Calculated properties

| Crystal | Symmetry | Case | measured | Theory | Remark | Result |
|---|---|---|---|---|---|---|
| La$_{2}$Te$_{3}$ | Fddd, no. 70 | - | - | PET-OMat-S (machine-learned potential) | without LO-TO splitting | highest zone-center phonon 153 cm⁻¹ |
| LaSn$_{2}$TaO$_{6}$ | Fm$\bar{3}$m, no. 225 | - | - | r2SCAN meta-GGA | - | formation energy -2.2 eV per atom |
| TiS$_{2}$ | P4$_{2}$/mnm, no. 136 | - | TiS2 (C2/m): volume = 39.12 Å³/atom (diffraction) | MACE-MPA-0 (machine-learned potential) | - | volume 20 Å³ per atom |
| TaRuAgAl | F$\bar{4}$3m, no. 216 | - | - | DFT-LDA | - | volume 15 Å³ per atom |
| C2H8N2 | P21/c | at 2 GPa | - | r2SCAN+D3(BJ) | doubtful | hole mass (harmonic mean over directions) 1.086 m_e |
| Ca4La4Sb3As | Amm2 | on the lattice of Ba4La4Sb3As | - | DFT (PBEsol) | - | calculated band gap 0.0 eV |
| Ba3Ta2CrO9 | P-3m1 | -2% uniaxial strain along [0001] | - | HSE06 hybrid DFT | - | density of states within about 0.4 eV of the Fermi level 0.105 states/eV per atom; spin polarisation near the Fermi level -89.16 %; largest spin moment on one atom 2.443 μB |
| Hf$_{4}$Ru$_{5}$Li | P4/mmm, no. 123 | - | - | r2SCAN+SOC | - | volume 16 Å³ per atom |
| Nb$_{2}$WCo$_{4}$Ni | Pmmm, no. 47 | - | - | PET-OMat-S (machine-learned potential) | - | shear modulus (Hill average) 89.81 GPa; Young's modulus (Hill average) 236.6 GPa; Poisson's ratio (Hill average) 0.317; longitudinal speed of sound in a polycrystal 5.617 km/s; transverse speed of sound in a polycrystal 2.908 km/s; elastic Debye temperature 412.4 K |
| Ti$_{4}$Ru$_{3}$ | R$\bar{3}$, no. 148 | keeping the Ti$_{4}$Co$_{3}$ lattice | - | HSE06 hybrid DFT | - | density of states within about 0.4 eV of the Fermi level 0.516 states/eV per atom |
| Ti$_{5}$VC$_{2}$ | Pm, no. 6 | - | - | r2SCAN meta-GGA | doubtful: it includes the strain energy of another functional's geometry | formation energy -0.5 eV per atom |
| Fe$_{2}$InSi | P4/mmm, no. 123 | ↑↓↑↓ spin stacking of (100) planes | - | HISS | - | density of states within about 0.4 eV of the Fermi level 0.239 states/eV per atom; largest spin moment on one atom 2.221 μB |